First-principles data

Formula & Space group & System & lab value & Method & Remark & Result \\
\hline
Mg2ZnBN3 & No. 194 & - & - & AM05 & - & V/N 12.2 Å³ per atom \\
tantalum sulfide (TaS2) & - & ultrathin sheet & - & DFT-PBEsol & - & work function φ 5.10 eV \\
gallium antimonide (GaSb) & No. 205 & -1.6% biaxial strain in the (111) plane & - & DFT-PBEsol & - & density of states within about 0.4 eV of the Fermi energy 0.209 states/eV per atom; energy difference ΔE with respect to the unstrained lattice 4.690 meV atom⁻¹; half-trace of the in-plane stress tensor (compression negative) -1.722 GPa \\
Hf2ZrWNi2Si6 & No. 8 & - & - & SevenNet-0 (machine-learned potential) & - & V/N 15.9 Å³ per atom \\
intermetallic Ru6Ag6CuNi3 & No. 42 & - & - & SevenNet-l3i5 (machine-learned potential) & - & E_f 0.40 eV atom⁻¹ \\
intermetallic TiMnPdCd & No. 47 & - & - & DFT-r2SCAN & doubtful & net spin moment 0.37 μ_B/atom \\
GeSi2O6 & No. 21 & +1.6% biaxial strain in the (001) plane & - & DFT-r2SCAN & - & energy difference ΔE with respect to the unstrained lattice 2.531 meV atom⁻¹; half-trace of the in-plane stress tensor (compression negative) 1.958 GPa \\
RbO3I & R3m & - & optical gap = 4.0 eV (at an unstated temperature) & DFT-HSE06 & - & computed min. direct gap 3.930 eV \\
ordered In0.8Ga0.2Sb & No. 82 & - & - & SevenNet-l3i5+D3(BJ) (machine-learned potential) & - & V/N 33.7 Å³ per atom \\
intermetallic Fe3Cu & No. 221 & - & - & BEEF-vdW & - & computed bandgap 0.00 eV \\
intermetallic PtNi3Al4 & No. 229 & - & - & DFT-HSE06 & - & E_f -0.80 eV atom⁻¹ \\
CoNi5 & P4/mmm & - & - & PBEsol+DMFT & - & computed bandgap 0.00 eV \\
C2Cl6Zn & P21/c & at 2 GPa & - & r2SCAN+rVV10 & doubtful & hole effective mass (harmonic mean over directions) 1.747 m_0 \\
InSiTe3 & - & ultrathin sheet, +3% biaxial strain in its plane & - & GLLB-SC & - & me* 0.36 m_0 \\
RaCaScPO6 & No. 216 & - & - & DFT-PBEsol & - & E_f -2.83 eV atom⁻¹ \\
Sr4CuAuSb2 & P4/mmm & - & - & DFT-PBEsol & without LO-TO splitting & highest Γ-point phonon frequency 147 1/cm \\